Calculated properties

NbAs2 (C2/m), +3% biaxial strain in the (100) plane; rev-vdW-DF2 (remark: without LO-TO splitting); highest-frequency Γ mode without LO–TO splitting: 270 cm-1 [lab value: unstrained NbAs2 (monoclinic, C2/m): highest zone-centre phonon = 300 cm⁻¹ (single crystal, 10 K, polarized Raman scattering)]
VMo₂TaS₈ (Pmm2), +4.5% shear strain between [010] and [100]; r2SCAN+D3(BJ) (remark: without LO-TO splitting); highest-frequency Γ mode without LO–TO splitting: 431 cm-1
Hf₂TiS₄Se₂ (P3m1); r2SCAN+D3(BJ) (remark: without LO-TO splitting); highest-frequency Γ mode without LO–TO splitting: 339 cm-1
Cd₄ZnTe₅ (Imm2); r2SCAN meta-GGA (remark: without LO-TO splitting); highest-frequency Γ mode without LO–TO splitting: 172 cm-1
RbH2PO3S (Cm); MACE-MPA-0 (machine-learned potential) (remark: without LO-TO splitting); highest-frequency Γ mode without LO–TO splitting: 2703 cm-1
Li2CdCl2Br2 (Cmmm); HSE06 hybrid DFT (remark: without LO-TO splitting); highest-frequency Γ mode without LO–TO splitting: 292 cm-1
AgCuTl₂S₄ (I-4); r2SCAN meta-GGA (remark: without LO-TO splitting); highest-frequency Γ mode without LO–TO splitting: 279 cm-1
AgPt2Cu (Pmmm); r2SCAN meta-GGA (remark: without LO-TO splitting); highest-frequency Γ mode without LO–TO splitting: 200 cm-1